Calculated properties

Formula & Space group & experimental value & Functional & Remark & Formation energy [eV per atom] \\
\hline
monoclinic Tl$_{5}$Br$_{4}$I & C2/m & - & HSE06 & doubtful: it includes the strain energy of another functional's geometry & -0.9 \\
hexagonal Na$_{2}$AgAuS$_{2}$ & P$\bar{6}$m2 & - & r2SCAN & - & -0.7 \\
rhombohedral Au$_{4}$B & R$\bar{3}$m & - & HSE06 & doubtful: it includes the strain energy of another functional's geometry & 0.3 \\
hexagonal RbScTe$_{2}$ & P6$_{3}$/mmc & - & LDA & - & -1.3 \\
ZnSn2HgSe4 & P2/m & - & HSE06 & doubtful: it includes the strain energy of another functional's geometry & -0.3 \\
rhombohedral Hf$_{2}$V$_{2}$C$_{3}$N & R$\bar{3}$m & - & PBEsol & - & -0.9 \\
orthorhombic AuC$_{2}$N$_{3}$ & Cmcm & - & r2SCAN & doubtful & 0.4 \\
monoclinic Zr$_{4}$Si$_{5}$Ge$_{3}$ & Cm & - & optB88-vdW & doubtful: it includes the strain energy of another functional's geometry & -0.6 \\
rhombohedral Cd$_{5}$Mg$_{3}$Se$_{6}$Te$_{2}$ & R3m & - & PBEsol & - & -0.7 \\
tetragonal Cs$_{2}$MnBr$_{4}$ & I4/mmm & - & r²SCAN+rVV10 & not the ground state & -1.9 \\
hexagonal TiMoAs & P$\bar{6}$2m & - & MS-B86bl & doubtful: it includes the strain energy of another functional's geometry & -0.7 \\
Ta6PtAl2 & P-62m & - & r2SCAN & - & -0.2 \\
monoclinic TiMoReTe$_{6}$ & Cm & - & PET-OMat-S (machine-learned potential) & doubtful: it includes the strain energy of another functional's geometry & -0.3 \\
ScPt6Bi & P4/mmm & - & PBEsol & - & -0.5 \\
hexagonal ZrMoSi & P$\bar{6}$2m & - & r²SCAN+rVV10 & - & -0.7 \\
tetragonal Ti$_{2}$Cu$_{3}$ & I4/mmm & formation enthalpy -46.8 kJ/mol (calorimetry) & PET-OMat-S (machine-learned potential) & - & -0.1 \\
Pt3Cu7 & Amm2 & - & PBEsol & - & -0.1 \\
orthorhombic MnFePtNi & Pmmm & - & PET-OMat-S (machine-learned potential) & - & -0.2 \\
Sc5HfCu4 & P4/mmm & - & HSE06 & - & -0.2 \\
trigonal CsGeSbBr$_{6}$ & P312 & - & r²SCAN+D3(BJ) & doubtful: it includes the strain energy of another functional's geometry & -1.1 \\
Ca2CuAgCoO2S2 & I-4m2 & - & PBEsol & - & -1.4 \\
CaPt2ZnGe & P4/nmm & - & r²SCAN-L & - & -0.8 \\
rhombohedral Te$_{2}$As$_{2}$Se & R$\bar{3}$m & - & LDA & doubtful: it includes the strain energy of another functional's geometry & -0.1 \\
La2PtNi & Pmc21 & - & PET-OMat-S (machine-learned potential) & - & -0.7 \\
trigonal ScZrTaO$_{6}$ & P$\bar{3}$1c & - & HSE06 & doubtful: it includes the strain energy of another functional's geometry & -3.3 \\
orthorhombic Y$_{2}$PbSi & Amm2 & - & MS1 & - & -0.7 \\
cubic Ca$_{2}$ZnGe & Fm$\bar{3}$m & - & PBEsol & - & -0.5 \\
Zr5S2Se4Te4 & P3m1 & - & HSE06+D3(BJ) & doubtful: it includes the strain energy of another functional's geometry & -1.4 \\
rhombohedral Sr$_{2}$TeBr$_{2}$ & R$\bar{3}$m & - & rev-vdW-DF2 & - & -2.1 \\
rhombohedral ScCsSe$_{2}$ & R$\bar{3}$m & - & SCAN+rVV10 & - & -1.8 \\
trigonal Ba$_{3}$SrZn$_{3}$H$_{14}$ & P31m & - & PBEsol+D3 & doubtful: it includes the strain energy of another functional's geometry & -0.4 \\
tetragonal AgAuCdSiS$_{4}$ & I$\bar{4}$ & - & GAM & - & -0.3 \\